First-principles data

Compound, Space group, Method, Remark, Formation energy [eV/atom], observed
Ba2SrO3, "P-3m1, no. 164", DFT-r2SCAN, -, -2.81, -
YScIn2N4, "I-4m2, no. 119", WC, doubtful: it includes the strain energy of another functional's geometry, -1.07, -
Cs2SCl4Br2, "I4/mmm, no. 139", DFT-PBEsol, -, -1.11, -
Ga2At3, "I41/amd, no. 141", vdW-DF-cx, doubtful: it includes the strain energy of another functional's geometry, -0.30, -
Na3CdH5, "I4/mcm, no. 140", mBEEF, -, -0.13, -
KLi5F6, C2/m, DFT (LDA), doubtful: it includes the strain energy of another functional's geometry, -3.00, -
BaCaTiSnO6, "F-43m, no. 216", DFT-r2SCAN, -, -2.88, -
Hg5Se2Te3, R3m, DFT (LDA), -, -0.15, -
Mg6CuGa2, "P-62m, no. 189", TPSS, doubtful: it includes the strain energy of another functional's geometry, -0.11, -
D022 TaPd3, I4/mmm, RPA@r2SCAN, -, -0.52, formation enthalpy -144.4 kJ/mol (direct synthesis calorimetry at 1473 K)
MoSiB4, P6/mmm, DFT-r2SCAN, -, 0.21, -
TaVSn2, "I4mm, no. 107", DFT-PBEsol, -, 0.00, -